Calculated properties

Task: estimate the r²SCAN result for Rb2NaIrO6 (Fm-3m).
Answer: formation energy -1.12 eV per atom

Q: What does HISS+SOC give for NbMo2Se2Te4 (P3m1) (-1.5% biaxial strain in the (0001) plane)?
A: The theoretical VBM–CBM gap is 0.00 eV.

Task: estimate the HSE06+BSE result for strontium metasilicate (Pm-3m) (uniaxial strain ∥ [110]: +3%, transverse dimensions constant).
Answer: refractive index at 589 nm including excitonic effects 2.010
When unstrained SrSiO3 (monoclinic) is measured, the refractive index is 1.637 (at 589 nm, larger of two listed indices).

Q: What does PBEsol give for Li2SiSe3 (Imm2)?
A: The theoretical direct gap E_g,dir is 0.899 eV.

Task: estimate the HISS result for magnesium mercury manganese telluride (MgHg2MnTe4) (P-4m2) (remark: not the ground state).
Answer: mean atomic volume 33.9 Å3/atom

Task: estimate the WC result for ScNi3Al4 (Im-3m) (remark: doubtful: it includes the strain energy of another functional's geometry).
Answer: excess enthalpy over a mechanical mixture of Pm-3m ScAl and Pm-3m NiAl 305.9 meV atom⁻¹

Task: estimate the r²SCAN result for calcium indium germanide (Ca3In2Ge) (Cmmm).
Answer: formation energy -0.60 eV per atom

Q: What does PBEsol give for lutetium chromium gold carbide (Lu2CrAuC) (P4/mmm) (external pressure of 4 GPa) (remark: doubtful: differences from other cells or methods may come from unequal k-meshes, smearings or other settings)?
A: The highest spin magnetic moment among all atomic sites is 1.779 μ_B.

Task: estimate the PBEsol result for Cd2ZnSeTe2 (I-4m2).
Answer: mean atomic volume 30.1 Å3/atom

Task: estimate the LDA (VWN) result for Ti2VSi2 (P4/mbm) (+0.5% uniaxial strain along [110]).
Answer: DOS near E_F (about ±0.2 eV) 0.566 states/eV per atom

Task: estimate the vdW-DF-cx result for HfTi3Zn2 (P4mm) (on the lattice of HfTi3Cu2).
Answer: DOS near E_F (about ±0.2 eV) 0.956 states/eV per atom

Q: What does PET-OMAD-S (machine-learned potential) give for NbNi3 intermetallic (Pmmn) (uniaxial strain ∥ [010]: +2%, transverse dimensions constant) (remark: without LO-TO splitting)?
A: The highest optical phonon frequency at Γ is 259 cm⁻¹.

Task: estimate the PET-MAD-S 1.6+D3(BJ) (machine-learned potential) result for LaHBrI (P63mc).
Answer: wavenumber of the lowest-lying optical phonon at the Brillouin zone centre (negative if imaginary) 17.02 cm⁻¹

Task: estimate the BLYP result for YScPtPd intermetallic (F-43m).
Answer: theoretical VBM–CBM gap 0.00 eV

Q: What does optB88-vdW give for hafnium ruthenium boride (HfRu2B2) (I4/mmm) (external pressure of 12 GPa)?
A: The DOS near E_F (about ±0.2 eV) is 0.574 states/eV per atom.

Q: What does LDA give for Sc2SeS (R-3m)?
A: The formation energy is -1.98 eV per atom.

Task: estimate the PBEsol result for AlAgSeS (Cc).
Answer: transverse wave speed c_T in a polycrystalline solid 2.061 km/s and elastic-constant Debye temperature T_D 245.7 K

Task: estimate the PBEsol result for AcCuF6 (C2/m) (at 2.5 GPa).
Answer: mean atomic volume 12.3 Å3/atom

Task: estimate the HSE06 result for LaZn2Al2 intermetallic (P4/mmm).
Answer: mean atomic volume 20.1 Å3/atom
As measured, LaZn2Al2 (I4/mmm) has a volume of 20.29 Å³/atom (diffraction).

Q: What does vdW-DF3-opt1 give for NaGeP (P3m1)?
A: The mean atomic volume is 21.5 Å3/atom.

Task: estimate the PBEsol result for hafnium niobium tantalum nitride (HfNb2TaN4) (P3m1) (fixed HfNb2VN4 cell).
Answer: e-ph resistivity at 300 K (I ∥ ab) 14.54 uOhm cm, e-ph resistivity at 300 K (I ∥ c) 61.62 uOhm cm, electron-phonon coupling constant λ 0.194 and electronic mean free path at T = 300 K 14.32 nm

Task: estimate the LDA+SOC result for Nb4TaCN4 (P3m1).
Answer: DOS near E_F (about ±0.2 eV) 0.316 states/eV per atom

Q: What does HSE06 give for rubidium chloride (RbCl2) (C2/m)?
A: The mean atomic volume is 37.7 Å3/atom.

Q: What does rMS-RPBEl give for ordered AlAs0.4Sb0.6 (R3m) (remark: doubtful: it includes the strain energy of another functional's geometry)?
A: The formation energy is -0.27 eV per atom.

Q: What does mBEEF give for HfTiAuCu intermetallic (P4mm)?
A: The DOS near E_F (about ±0.2 eV) is 0.522 states/eV per atom and the average electron speed at the Fermi level is 4.233 10⁵ m/s.

Task: estimate the HSEsol+SOC result for PtAg2In intermetallic (I-4m2).
Answer: DOS near E_F (about ±0.2 eV) 0.291 states/eV per atom and average electron speed at the Fermi level 11.77 10⁵ m/s

Task: estimate the MACE-MPA-0 (machine-learned potential) result for Cu5Al intermetallic (Cmmm).
Answer: incompressibility 128 GPa

Task: estimate the HSE06 result for ordered BaZn2CdAl0.5Ga0.5 (Amm2).
Answer: formation energy -0.24 eV per atom

Task: estimate the PBEsol result for sodium lithium tantalum oxide (Na2LiTaO4) (Cm).
Answer: static ε_r 45.6

Task: estimate the r²SCAN result for rutile TiO2 (P42/mnm).
Answer: wavenumber of the lowest-lying optical phonon at the Brillouin zone centre (negative if imaginary) 76.82 cm⁻¹

Q: What does LDA give for YSbV2O8 (P2)?
A: The electron effective mass m* is 1.97 m₀.

Q: What does v2-sregTM give for SnSi2Ge3 (Imm2)?
A: The hole conductivity effective mass (directional harmonic mean) is 0.117 m₀.